DFT-PBEsol run on beta-cristobalite-type GeO2 in I-42d finished: lowest optical phonon at the zone centre (negative if imaginary) = 140.3 cm⁻¹, mean electronic relative permittivity = 2.792, long-wavelength refractive index (mean over directions) = 1.671, birefringence (extraordinary less ordinary index) = 0.012 [experiment: GeO2 (P42/mnm): electronic permittivity = 4.4 (along c); GeO2 (amorphous): refractive index = 1.61 (at 587.1 nm); GeO2 (hexagonal, P3121): size of the birefringence = 0.04]
PET-OMat-S (machine-learned potential) run on RhTe2 in Pnnm finished: lowest optical phonon at the zone centre (negative if imaginary) = 68.43 cm⁻¹